- Be3CdS2Te2 (space group R3m), on the lattice of Be3ZnS2Te2: B3LYP theoretical energy band gap 2.83 eV
- tetragonal AlYBi2O6 (space group P4/mmm): WC theoretical energy band gap 0.00 eV
- Mg2CdZnO4 (space group P4/mmm), -2% uniaxial strain along [110]: DFT-LDA (remark: doubtful: the gap is so narrow that the bands may be crossed or inverted) theoretical energy band gap 0.02 eV
- cubic FeSi (space group F-43m): WC theoretical energy band gap 0.00 eV [observed: FeSi (B20 (ε), P213): band gap = 0.05 eV]
- ordered Bi2Se0.5Te2.5, atomically thin sheet, uniaxial strain of +3.6% in the sheet plane, transverse to the shortest primitive vector, no Poisson relaxation: HSE06@PBE theoretical energy band gap 1.00 eV
- tetragonal BaTiO3 (space group P4mm): GW (G0W0 from PBE) theoretical energy band gap 3.33 eV [observed: band gap = 3.3 eV (perovskite, approximate)]
- SrZrO3 (space group Cmcm), -2.25% biaxial strain in the (001) plane: PBE0@PBE theoretical energy band gap 6.05 eV
- SrMg (space group Pm-3m): WC theoretical energy band gap 0.00 eV
- orthorhombic Fe5Mn3 (space group Cmm2), under 12 GPa pressure: LDA (VWN) theoretical energy band gap 0.00 eV
- PtPdAu2 (space group P2/m), -1.5% uniaxial strain along [100]: DFT-LDA theoretical energy band gap 0.00 eV
- 2H-GaAs, under 2 GPa pressure: GGA-PBE theoretical energy band gap 0.36 eV [observed: GaAs (zincblende, F-43m) at ambient pressure: band gap = 1.43 eV]
- Li2TaNbO6 (space group C2), +0.5% uniaxial strain along [010]: HSE06@PBE theoretical energy band gap 5.77 eV
- orthorhombic NbTaO5 (space group Pmc21), [100] axis strained uniaxially by -1.5%: HSE06@PBE theoretical energy band gap 3.83 eV
- trigonal ordered WS0.75Se1.25 (space group P3m1), under biaxial strain of -1% in the (0001) plane: HSE06@PBE theoretical energy band gap 1.20 eV
- trigonal CuAu2ClBr2 (space group P3m1): PW91 theoretical energy band gap 0.00 eV
- monoclinic ordered Hf0.5Zr0.5O2 (space group P21), under biaxial strain of +1.2% in the (010) plane: PBE0@PBE theoretical energy band gap 6.43 eV
- orthorhombic Al8CuRuMo2 (space group Pmm2), under biaxial strain of +1% in the (001) plane: GGA-PBE theoretical energy band gap 0.00 eV
- tetragonal VLaO4 (space group I41/amd): r2SCAN+rVV10 theoretical energy band gap 3.36 eV [observed: VLaO4 (monoclinic monazite, P21/c): band gap = 3.5 eV (powder)]
- rhombohedral ordered Sc0.75Ga0.25N (space group R-3m): GGA-PBEsol theoretical energy band gap 0.41 eV
- Ga2Hg2SSe3, atomically thin sheet, cell parameters taken from In2Ga2SSe3: r²SCAN theoretical energy band gap 0.00 eV
- WMoO6, sheet, -2% biaxial strain in its plane: GGA-PBEsol theoretical energy band gap 0.83 eV
- CsCl-type AgF, under biaxial strain of -2% in the (001) plane: GGA-PBE theoretical energy band gap 0.00 eV [observed: unstrained AgF (Fm-3m): band gap = 2.8 eV (4.8 K)]
- tetragonal PbH2GeO4 (space group I-42d), under 6 GPa pressure: DFT-LDA theoretical energy band gap 3.81 eV
- WSe2, sheet, on the lattice of WS2: HSE theoretical energy band gap 2.01 eV